C12H20CoN2O12 in C2/m, at 1.5 GPa; r²SCAN+rVV10; lowest optical phonon frequency at Γ (imaginary shown as negative): -724.3 cm⁻¹
B2 IrAl, pressure: 8 GPa; MACE-MPA-0 (machine-learned potential); atomic volume: 13.3 Å³/atom
hexagonal WSi$_2$ in P6$_2$22, uniaxially strained by -0.8% along [1$\bar{1}$00]; hybrid DFT (HSE06); theoretical lowest direct band-gap energy E$_{dir}$: 1.104 eV
H$_4$MnAs$_3$NS$_6$ in R3, +1.5% (0001) biaxial strain; DFT (PBEsol); net magnetic moment μ: 0.33 μB per atom
CuS$_2$F in C222$_1$; hybrid DFT (HSE06); theoretical bandgap energy: 0.00 eV
Sr$_2$BiAsO$_2$Te$_3$ in Cm, same cell size and shape as Sr$_2$BiSbO$_2$Te$_3$; HSE12s; theoretical lowest direct band-gap energy E$_{dir}$: 1.419 eV
Sr$_2$SnBr$_8$ in C2/m; revTPSS; atomic volume: 34.1 Å³/atom
CsRb2TcO4 in I-42m; MACE-MPA-0 (machine-learned potential) (remark: without LO-TO splitting); highest optical phonon frequency at Γ: 726 cm⁻¹
Ni$_2$Cu$_2$InBi in P$\bar{6}$m2; DFT (r2SCAN); a-axis lattice constant: 4.436 angstrom; c: 5.333 angstrom; density ρ: 10.38 g/cm^3; nearest-neighbor distance averaged over all atoms: 2.540 angstrom
C6H4S4 in P-1, at 1.5 GPa; HSE06+D3(BJ); atomic volume: 12.8 Å³/atom [experiment: C6H4S4 (P-1) at ambient pressure: volume = 14.46 Å³/atom (100 K, diffraction)]
CaSnCd$_2$O$_4$ in Aem2; DFT (LDA) (remark: doubtful: the gap is so narrow that the bands may be crossed or inverted); theoretical bandgap energy: 0.13 eV
TaCoPtAl$_5$ in Pmm2, same cell size and shape as TaCoNiAl$_5$; DFT (r2SCAN); nearest-neighbor distance averaged over all atoms: 2.565 angstrom; mean Pt-site bond distance (CN = 12): 2.703 angstrom
La$_4$InGa$_3$O$_{12}$ in P$\bar{1}$; hybrid DFT (HSE06); theoretical bandgap energy: 5.10 eV
CaOsF6 in R-3m; DFT (PBEsol) (remark: doubtful: the average over energy may be far from the value at the Fermi level itself, and can even change the other way); electronic density of states near the Fermi level (within about 0.2 eV): 0.877 states/eV per atom
SbIn$_3$O$_6$ in P2$_1$/m; DFT (PBEsol) (remark: doubtful: it relaxed to a cell whose proportions differ from the given one's by over 8%); atomic volume: 12.8 Å³/atom
W$_2$IrRh$_3$Al$_2$ in Cmcm; DFT (r2SCAN); atomic volume: 13.9 Å³/atom
MgHf2Ni4Al in P-31m; DFT (PBEsol); theoretical bandgap energy: 0.00 eV
KNbO3 in Pm-3m, +0.5% uniaxial strain along [001]; hybrid DFT (HSE06); atomic volume: 12.7 Å³/atom [experiment: unstrained KNbO3 (P4mm): volume = 12.98 Å³/atom (diffraction)]
ZnY2GeN4 in I-42m; DFT (r2SCAN); theoretical lowest direct band-gap energy E$_{dir}$: 2.116 eV
UAu$_2$Sn in R$\bar{3}$m; DFT (PBEsol); atomic volume: 20.9 Å³/atom [experiment: UAu2Sn (Fm-3m): volume = 21.10 Å³/atom (diffraction)]
Au$_2$Al$_2$C$_3$ in R3m, pressure: 4.5 GPa; DFT (r2SCAN); (V − V$_0$)/V$_0$: -3.054 %
NbCu7 in Fm-3m; DFT (PBEsol) (remark: doubtful); electronic density of states near the Fermi level (within about 0.2 eV): 0.680 states/eV per atom; largest atomic spin magnetic moment: 0.715 Bohr magnetons
MnFe$_7$ in Fm$\bar{3}$m; SevenNet-l3i5 (machine-learned potential); atomic volume: 10.8 Å³/atom
hexagonal ZnIn$_2$S$_4$ in P$\bar{3}$m1; r²SCAN+D3(BJ); E$_{form}$: -0.81 eV/atom